Calculated properties

According to PW91, the (11-20) surface of Zn2SeTe (P3m1) (4.1 Å film) has an ionization energy of 5.74 eV. According to HSE06@PBE, the (010) facet of orthorhombic MgZn2O3 (Imm2, No. 44) (t_film = 19.4 Å) has an ionization energy of 7.59 eV. Experiment gives SiO2 (amorphous) an ionisation energy of 9.4 eV. At the HSE06@PBE level, the (001) facet of rutile-type SiO2 (t_film = 5.4 Å) shows an ionization energy of 9.35 eV. In the lab, AgCl (Fm-3m) shows an ionisation energy of 7.55 eV (UPS). At the GGA-PBEsol level, the (001) facet of rocksalt AgCl (t_film = 22.2 Å) shows an ionization energy of 5.49 eV. At the PBE+D3(BJ) level, the (001) surface of ZnSb2O6 (P42/mnm) (18.7 Å film) shows an ionization energy of 6.84 eV. At the GGA-PBEsol level, the (101) facet of tetragonal ordered Ba0.5Sr0.5Cl2 (P4/mmm, No. 123) (t_film = 8.2 Å) shows an ionization energy of 7.07 eV. At the HSE level, the (001) facet of Si (H-terminated 13.6 Å slab) shows an ionization energy of 5.32 eV. According to DFT-LDA, an atomically thin sheet of AlBN2 has an ionization energy of 5.88 eV. At the GGA-PBEsol level, the (11-20) facet of rhombohedral Li5NCl2 (R-3m, No. 166) (t_film = 5.4 Å) shows an ionization energy of 3.17 eV. According to HSE06@PBE, the (100) facet of orthorhombic Li2AgAlN2 (Pmn21, No. 31) (t_film = 6.4 Å) (remark: doubtful: the cells may differ in a second way, such as a distortion that only some of them made, so their differences needn't come from the stated change) has an ionization energy of 3.85 eV. At the r²SCAN level, the (11-20) facet of rhombohedral InScZnO4 (R3m, No. 160) (t_film = 8.5 Å) shows an ionization energy of 5.57 eV. According to rev-vdW-DF2, a sheet of CdI2-type GeI2 (P-3m1) (1 layer) has an ionization energy of 6.08 eV. At the RPBE level, the (101) surface of Ca4SiGe (P4/mmm) (16.4 Å film) shows an ionization energy of 2.71 eV. According to DFT-LDA, a (001) slab of Ba2SnO4 (approx. thickness 13 Å, Sr instead of the outermost Ba) has an ionization energy of 4.89 eV. According to r²SCAN, the (10-10) facet of wurtzite AlP (P63mc, No. 186) (t_film = 16.7 Å) has an ionization energy of 5.90 eV. At the PBE+D3(BJ) level, a sheet of WSTe (Cm) (2 layers) (remark: doubtful) shows an ionization energy of 5.19 eV. At the GGA-PBEsol level, an atomically thin sheet of ZrSe2 shows an ionization energy of 5.53 eV. At the r²SCAN level, a (110) film of HgSe (about 9 Å thick) shows an ionization energy of 5.49 eV. According to HSE06@PBE, the (001) facet of tetragonal GeO2 (P43212, No. 96) (t_film = 9.1 Å) has an ionization energy of 9.50 eV. At the LDA+SOC level, an atomically thin sheet of hexagonal MoSeTe (P63mc, No. 186) (1-layer-thick film) (remark: doubtful) shows an ionization energy of 4.93 eV. In the lab, PbTe (Fm-3m) shows an ionisation energy of 5 eV (sum of gap and electron affinity). According to GGA-PBE, the (001) surface of rock-salt PbTe (Fm-3m) (16.1 Å film) has an ionization energy of 4.49 eV. At the DFT-LDA level, the (100) surface of Ag2Se (Cmcm) (6.8 Å film) shows an ionization energy of 5.41 eV. According to GGA-PBE, the (010) facet of orthorhombic AlNbO4 (Pbcn, No. 60) (t_film = 16.9 Å) has an ionization energy of 6.77 eV. According to DFT-LDA, the (010) facet of orthorhombic Cd2ZnSeTe2 (Imm2, No. 44) (t_film = 6.6 Å) has an ionization energy of 5.38 eV. At the r²SCAN+D4 level, a (11-20) slab of InGaAlAs3 (roughly 8 angstroms thick, using the ordered phase's crystallographic axes) shows an ionization energy of 5.33 eV. According to r²SCAN, the (100) facet of orthorhombic HfSnO4 (Cmmm, No. 65) (t_film = 13.4 Å) has an ionization energy of 7.76 eV. When GaSe (phase not stated) is measured, the ionisation energy is 5.4 eV. According to PBE+D3, an atomically thin sheet of 2H β-GaSe (1-layer-thick film) has an ionization energy of 5.83 eV. According to GGA-PBE, the (11-20) facet of trigonal BaAg2S2 (P-3m1, No. 164) (t_film = 4.3 Å) has an ionization energy of 3.89 eV. At the RPBE level, a (110) film of ScAlN2 (about 8 Å thick ({100} on the underlying cubic axes)) shows an ionization energy of 3.36 eV. Measurements on the (110) surface of CdTe (F-43m) find an ionisation energy of 5.8 eV ((110) face). At the PBE0@PBE level, the (110) facet of CdTe (t_film = 16.1 Å) shows an ionization energy of 6.04 eV. At the r²SCAN+D4 level, the (11-20) surface of MgCd2Te3 (P3m1) (7.0 Å film) shows an ionization energy of 5.68 eV. Measurements on ZnS (phase not stated) find an ionisation energy of 7.5 eV. According to HSE06@PBE, the (10-10) facet of 6H-ZnS (t_film = 10.9 Å) has an ionization energy of 5.88 eV.